DFT results

Compound  Symmetry  Case  Functional  Remark  Bulk modulus B$_0$ [GPa]  experiment
Pd$_3$Cu$_3$V$_2$  #69  -  DFT (PBEsol)  -  180  -
Pd$_2$ZrAg  #194  -  hybrid DFT (HSE06)  -  143  -
CaAg$_2$Cl$_4$  #12  -  DFT (PBEsol)  -  23  -
InPt$_2$La$_2$  #127  -  SevenNet-0 (machine-learned potential)  -  81  -
ordered Si$_{0.5}$Ge$_{0.5}$O$_2$  #65  -  DFT (r2SCAN)  doubtful: two programs disagree under PBEsol  282  -
AlZnAsSe  #160  -  DFT (r2SCAN)  -  70  -
Cd$_3$STe$_2$  #44  on the lattice of Hg3STe2  PET-OMat-S (machine-learned potential)  -  35  -
Ir2Ga5  C2/c  -  DFT (PBEsol)  -  128  -
SnPdSe$_4$  #14  -  rev-vdW-DF2  doubtful: it relaxed to a cell whose proportions differ from the given one's by over 8%  58  -
CaAg6Ge2  P4/mmm  -  DFT (PBEsol)  -  92  -
CoVSi  #166  -  SevenNet-l3i5 (machine-learned potential)  -  189  -
LiLuPdGe  F-43m  -  DFT (PBEsol)  -  103  -
α-PbO2-type GeO$_2$  -  -  DFT (PBEsol)  -  240  bulk modulus = 256 GPa (powder, diamond-anvil X-ray diffraction)
Ta$_3$HfSiC$_2$  #63  -  DFT (PBEsol)  -  242  -
Mo$_5$V$_3$  #229  -  DFT (PBEsol)  -  254  -
Sc3CP  Cmcm  -  hybrid DFT (HSE06)  -  115  -
PtRh$_2$Sr$_2$  #71  -  PET-OMat-S (machine-learned potential)  -  79  -
CdZn$_4$Hf$_6$Si  #65  -  DFT (r2SCAN)  -  117  -
CrNb$_5$HfN$_7$  #107  -  MACE-MPA-0 (machine-learned potential)  -  276  -
La$_4$PTe$_2$Se  #10  -  DFT (r2SCAN)  -  64  -
CsRbLi2GeO4  P-1  -  MACE-MPA-0+D3(BJ) (machine-learned potential)  -  43  -
ZnHg$_3$STe$_3$  #160  -  DFT (PBEsol)  -  46  -
Pd$_2$RuLa$_3$Mg$_3$  #189  -  PET-OMat-S (machine-learned potential)  -  60  -
CuIrTi$_6$  #200  -  SevenNet-l3i5 (machine-learned potential)  -  136  -
PtLaPO  #129  -  MACE-MPA-0 (machine-learned potential)  doubtful: it relaxed to a cell whose proportions differ from the given one's by over 8%  105  -
ZnSiO3  R3c  -  MACE-MPA-0 (machine-learned potential)  -  224  ZnSiO3 (ilmenite): bulk modulus = 216 GPa (K' assumed 4, static compression XRD)
ZnFeTa$_2$  #123  -  DFT-LDA  -  226  -
MoRu$_4$Nb  #12  -  MACE-MPA-0 (machine-learned potential)  -  310  -
Mo$_5$Mn$_4$Nb  #123  -  DFT (PBEsol)  -  223  -
GaCu$_3$CdMg  #186  -  DFT (PBEsol)  -  110  -
ScOs2Ge2  I4/mmm  -  DFT (PBEsol)  -  173  -
MgLaCa  #107  -  DFT (PBEsol)  -  27  -